First-principles data

Ba₂Pt₂Al₃ [C2/m] was studied in HSE06, where its computed E_gap equals 0.0 eV. Bi₃AsSe₂ [C2/c] was studied in r2SCAN, where its cell length a equals 7.043 Å, its lattice constant b equals 13.93 Å and its c-axis length equals 7.432 Å. Within r2SCAN, Ni₂B [Pnma] is found to have a cell length a of 5.204 Å, a lattice constant b of 3.202 Å and a c-axis length of 6.240 Å. Within PBEsol, a neutral Cu monovacancy (next to 4 Cu, 3 Ga, 3 Sc and 1 Zr) in ScZrCu₄Ga₂ [P-6m2] (32-atom cell) is found to have a density of states within about 0.4 eV of the Fermi energy of 0.488 states/eV per atom. Si at the Tl position (6-fold site) in NaAgTl₂F₆ [R3] (1 in 6) was studied in r2SCAN+rVV10, where its total magnetic moment per cell equals 1 Bohr magnetons and its maximum site-projected spin moment equals 0.261 Bohr magnetons. Measurements on bulk SrBiO2Cl (Cmcm) find a band gap of 3.5 eV (powder). Within LDA, a (010)-oriented surface of SrBiO₂Cl [P2₁/m] (4.2 Å film) is found to have a computed direct band gap of 3.102 eV. ordered Al₂Te₀.₅S₂.₅ [Imm2] was studied in HSE06, where its alloy formation enthalpy from the I41md parent compounds Al₂S₃ and Al₂Te₃ equals -11.48 meV per atom. Neutral antisite Zn on the Ni sublattice in Zr₃PtNi₂Zn₃ [P31m] (27-atom cell) was studied in PBEsol, where its density of states within about 0.4 eV of the Fermi energy equals 0.701 states/eV per atom. Within r2SCAN+D3(BJ), Ru at the W position in tungstenite (WS₂) [P6₃/mmc] (1 in 8) is found to have a ΔE_sub of 3.1 eV. Ni₂CuSn₄ [R-3m] was studied in HSE12s, where its computed E_gap equals 0.0 eV. A (11-20)-oriented surface of ordered In₀.₂Ga₀.₈P [R3m] (5.9 Å film) was studied in HISS, where its computed direct band gap equals 1.554 eV. Within HSE06, a (110)-oriented surface of PdNiSb [F-43m] (6.2 Å film) is found to have a density of states within about 0.2 eV of the Fermi energy of 0.509 states/eV per atom.